InCuSr2O3S [P4/nmm, No. 129] by r2SCAN+D3(BJ)-ATM (remark: doubtful) -> mean electronic relative permittivity 4.915, long-wavelength refractive index (mean over directions) 2.217
Pd3Ge [I4/mcm, No. 140] by HSE06 hybrid DFT -> formation energy -0.59 eV per atom
InTiZr4 [P4/mmm, No. 123] by r2SCAN meta-GGA -> formation energy -0.10 eV per atom
ordered RhCd0.5Zn1.5 [Cmmm, No. 65] by HSE06 hybrid DFT -> formation energy -0.40 eV per atom
MgCd3SeTeS2 [Amm2] by HSE06 hybrid DFT -> formation energy -0.86 eV per atom
NbInTlLiTe4 [I222, No. 23] by PBEsol+DMFT -> largest lasting moment of a d shell in the paramagnet 0.056 μB, largest instantaneous moment of a d shell 1.722 μB
Na5Li3O4 [P-43m] by mBJ -> calculated band gap 5.46 eV
Be2RbF5 [C2, No. 5] by optB88-vdW (remark: doubtful: it includes the strain energy of another functional's geometry) -> formation energy -3.42 eV per atom
ordered CuAl0.5Ga0.5O2 [P-6m2, No. 187], 2 + 2 superlattice by r2SCAN meta-GGA -> formation energy -1.93 eV per atom
Pd5Sn7 [I4mm] by vdW-DF (remark: doubtful: it includes the strain energy of another functional's geometry) -> formation energy -0.20 eV per atom
InWTiC [P-6m2, No. 187] by r2SCAN meta-GGA -> density 10.20 g/cm³, mean distance to the nearest neighbour 2.328 Å, lattice constant a 3.093 Å, lattice constant c 14.09 Å, mean distance from the W site to its 3 nearest neighbours 2.133 Å
MoAl5 [P6322] by TPSS -> density of states within about 0.4 eV of the Fermi level 0.199 states/eV per atom
Ta2Zn3O8 [Cmce, No. 64] by r2SCAN+D3(BJ)-ATM -> volume 12.0 Å³ per atom; vs experiment: Ta2Zn3O8 (C2/c): volume = 12.26 Å³/atom (diffraction)
RbIrSe2 [R-3m] by HLE17 -> electron effective mass 0.42 electron masses
ZrNi6Al [P4/mmm], at 8 GPa by HSE06 hybrid DFT -> volume 11.4 Å³ per atom
cooperite (platinous sulfide), -0.5% uniaxial strain along [100] by GFN1-xTB (tight binding) -> energy relative to the unstrained cell 0.091 meV/atom, uniaxial stress, positive in tension -0.307 GPa
AlCu6Ta [P4/mmm, No. 123], on the lattice of TaPd6Al by DFT-LDA -> density of states within about 0.2 eV of the Fermi level 0.663 states/eV per atom
NiNb2 [I4/mcm, No. 140] by r2SCAN meta-GGA -> density 8.689 g/cm³, mean distance to the nearest neighbour 2.565 Å, lattice constant a 6.204 Å, lattice constant c 4.856 Å, mean distance from the Nb site to its 15 nearest neighbours 2.990 Å
In3NbS4 [I-43m] by DFT (PBEsol) -> formation energy -0.53 eV per atom
AlAu5 [Cmmm, No. 65] by r2SCAN meta-GGA -> volume 17.0 Å³ per atom
CuBaF4 [P4/mbm, No. 127] by PBE0 -> shear modulus (Hill average) 23.15 GPa, Young's modulus (Hill average) 61.25 GPa, largest spin moment on one atom 0.821 μB, Poisson's ratio (Hill average) 0.323, longitudinal speed of sound in a polycrystal 4.369 km/s, transverse speed of sound in a polycrystal 2.233 km/s
ScBiS3 [P2_1/m, No. 11] by r2SCAN meta-GGA -> lowest optical phonon at the zone centre (negative if imaginary) 43.36 cm⁻¹, mean lattice thermal conductivity at 300 K 3.121 W/(m K), mean lattice thermal conductivity at 300 K with a single isotope of each element 3.127 W/(m K)
B2 MgAu by HSE12+SOC -> density of states within about 0.2 eV of the Fermi level 0.239 states/eV per atom, mean Fermi velocity 15.39 10⁵ m/s
Cu2LaGe2 [I4/mmm, No. 139] by HSE06 hybrid DFT -> calculated band gap 0.00 eV
ordered Y3Al0.5Ga0.5N [Fm-3m, No. 225] by HSE12+SOC -> volume 21.3 Å³ per atom
PdBaO3 [P6_3mc, No. 186] by DFT (PBEsol) -> formation energy -1.56 eV per atom
Sn2Ni [Fm-3m, No. 225] by r2SCAN+rVV10 (remark: doubtful) -> density of states within about 0.4 eV of the Fermi level 0.331 states/eV per atom
SnAgSb [F-43m, No. 216], +1.5% uniaxial strain along [001] by vdW-DF2 (remark: without LO-TO splitting) -> highest zone-center phonon 83 cm⁻¹
In3PdCu2Y3 [P-62m, No. 189] by optB88-vdW -> density of states within about 0.4 eV of the Fermi level 0.613 states/eV per atom, highest zone-centre vibration of the computed cell 173.1 cm⁻¹
Ge7C [Amm2] by GFN1-xTB (tight binding) -> volume 21.5 Å³ per atom
ordered Ga0.5Al0.5P0.5Sb0.5 [Pmm2, No. 25], +2% biaxial strain in the (010) plane by r2SCAN meta-GGA -> longest distance from Al to its first shell of neighbours 2.655 Å, strain normal to the (010) plane -0.987 %
Mn3ZnC [Pm-3m], -2.4% biaxial strain in the (110) plane by HSE06 hybrid DFT -> magnetic moment 2.20 μB per atom; vs experiment: unstrained Mn3ZnC (cubic perovskite, Pm-3m): saturation moment per atom = 0.942 μB (ferromagnetic cubic phase, extrapolated from 231 K)